Simulation summary

hexagonal tungsten(IV) sulfide (WS$_2$) in P$\bar{6}$m2, No. 187, (0001)-oriented surface, terminated by S over W, S, S, W, S and S, from the bulk band edges by r²SCAN+rVV10 → ionization energy 5.34 eV; vs measured: WS2 (R3m): ionisation energy = 5.74 eV (film, 1 layer)
Ba2Ta6O15(TeO3)2 in C2/m, (20-1) surface, ending in half a plane of O over 3 O, from the bulk band edges by DFT-r2SCAN → ionization energy 6.96 eV
monoclinic lanthanum zinc titanate (La$_2$ZnTiO$_6$) in P2$_1$/c, No. 14, (010)-oriented surface, terminated by O over O and La, from the bulk band edges by DFT-HSE06 → ionization energy 6.87 eV
monoclinic Fe$_2$O$_5$Te in P2$_1$/c, No. 14, (100)-oriented surface, terminated by O over Te, from the bulk band edges by r²SCAN+U → ionization energy 6.23 eV
triclinic Na$_2$H$_4$Te$_2$O$_7$ in P$\bar{1}$, No. 2, (001)-oriented surface, terminated by NaO over O, from the bulk band edges by DFT-r2SCAN → ionization energy 5.96 eV
trigonal CrYSeO$_6$ in P$\bar{3}$1c, No. 163, (10$\bar{1}$2)-oriented surface, terminated by O over 2 O, O, CrSe and 2 O, from the bulk band edges by DFT-HSE06 → ionization energy 7.57 eV
monoclinic LaVP$_2$O$_8$ in C2, No. 5, (100)-oriented surface, terminated by O over O, from the bulk band edges by r²SCAN+U → ionization energy 7.41 eV
BiRhO3 in Pnma, (010) surface, ending in half a plane of BiO over O, from the bulk band edges by DFT-r2SCAN → ionization energy 4.45 eV
orthorhombic sodium monouranate (Na$_2$UO$_4$) in Pbam, No. 55, (110)-oriented surface, terminated by Na over O, from the bulk band edges by DFT-HSE06 → ionization energy 5.85 eV
UH8C14O6 in C2/m, #12, (111) surface, outermost layer O, subsurface H, from the bulk band edges by r²SCAN+rVV10 → ionization energy 6.61 eV
monoclinic copper tantalum oxide (CuTaO$_3$) in C2/m, No. 12, (110)-oriented surface, terminated by O over O and Cu, from the bulk band edges by DFT-r2SCAN → ionization energy 5.92 eV
YAB (YAl3(BO3)4) in R32, (10-11) surface, ending in O over O and Al, from the bulk band edges by DFT-r2SCAN → ionization energy 8.01 eV
rhombohedral potassium bismuth selenide (KBiSe$_2$) in R$\bar{3}$m, No. 166, (10$\bar{1}$1)-oriented surface, terminated by a half layer of Bi over Se, from the bulk band edges by DFT-HSE06 → ionization energy 4.91 eV
hexagonal lanthanum tribromide in P6$_3$/m, No. 176, (10$\bar{1}$0)-oriented surface, terminated by Br over Br and La, from the bulk band edges by r²SCAN+rVV10 → ionization energy 7.45 eV
tetragonal FeCu$_2$GeSe$_4$ in I$\bar{4}$2m, No. 121, (001)-oriented surface, terminated by a half layer of Cu over 2 Se, from the bulk band edges by DFT-HSE06 → ionization energy 5.36 eV
ZnSnF6 in R-3, (0001) surface, ending in half a plane of Zn over 3 F, from the bulk band edges by DFT-HSE06 → ionization energy 12.08 eV
CrThS3 in Pnma, (100) surface, ending in 2 S over Th and S, from the bulk band edges by DFT-r2SCAN → ionization energy 4.99 eV
Ag5BiO4 in P21/c, (001) surface, ending in Ag over O, from the bulk band edges by DFT-r2SCAN → ionization energy 5.12 eV
cubic thallium strontium manganese fluoride (Tl$_4$SrMn$_3$F$_{12}$) in Im$\bar{3}$m, No. 229, (310)-oriented surface, terminated by 2 F (out of 3 F) over Tl$_2$Mn$_2$F$_2$, from the bulk band edges by r²SCAN+U → ionization energy 4.98 eV
orthorhombic mercury phosphide (HgP$_2$) in Pna2$_1$, No. 33, (010)-oriented surface, terminated by P over Hg, from the bulk band edges by DFT-r2SCAN → ionization energy 5.16 eV
orthorhombic rubidium sodium cobalt fluoride (Rb$_2$NaCoF$_6$) in Immm, No. 71, (110)-oriented surface, terminated by a half layer of Rb over F, from the bulk band edges by r²SCAN+U → ionization energy 5.98 eV
Tm(SeO3)Cl in Pnma, (001) surface, ending in Cl over O, from the bulk band edges by DFT-r2SCAN (remark: 4f levels left out) → ionization energy 7.91 eV
tetragonal Bi$_4$Sr$_8$OF$_2$ in I4/mmm, No. 139, (001)-oriented surface, terminated by Sr over Bi, from the bulk band edges by DFT-HSE06 → ionization energy 3.17 eV
tetragonal ordered InSb$_{0.5}$P$_{0.5}$ in I$\bar{4}$2d, No. 122, (001)-oriented surface, terminated by a half layer of In over SbP, from the bulk band edges by DFT-HSE06 → ionization energy 4.78 eV
Bi2Cu2O2TeSe in P4mm, (100) surface, ending in BiCuOTe over BiCuOSe, from the bulk band edges by DFT-HSE06 → ionization energy 4.28 eV
melilite-type ZnSr$_2$Ge$_2$OS$_6$, (100)-oriented surface, terminated by S over Sr, from the bulk band edges by DFT-r2SCAN → ionization energy 7.06 eV
layered RhLiO$_2$ in R$\bar{3}$m, No. 166, (10$\bar{1}$4)-oriented surface, terminated by RhLiO2 over RhLiO2, from the bulk band edges by DFT-HSE06 → ionization energy 5.25 eV
cubic calcium palladium titanium oxide (CaPd$_3$Ti$_4$O$_{12}$) in Im$\bar{3}$, No. 204, (310)-oriented surface, terminated by O over 2 Ti (out of Pd$_2$Ti$_2$) and O, from the bulk band edges by DFT-HSE06 → ionization energy 6.01 eV
monoclinic Mn$_2$SiP$_4$O$_{14}$ in C2/c, No. 15, (100)-oriented surface, terminated by Mn over O, from the bulk band edges by DFT-HSE06 → ionization energy 6.64 eV
orthorhombic silver platinum gallium oxide (AgPtGaO$_4$) in Imma, No. 74, (110)-oriented surface, terminated by a half layer of Ag over 2 O, from the bulk band edges by DFT-r2SCAN → ionization energy 5.42 eV
cubic perovskite strontium hafnium oxide, (100)-oriented surface, terminated by SrO over HfO$_2$, from the bulk band edges by DFT-r2SCAN → ionization energy 4.73 eV
trigonal magnesium niobium oxide (Mg$_3$Nb$_6$O$_{11}$) in P$\bar{3}$m1, No. 164, (0001)-oriented surface, terminated by a half layer of Mg over Mg and 3 O, from the bulk band edges by DFT-HSE06 → ionization energy 3.26 eV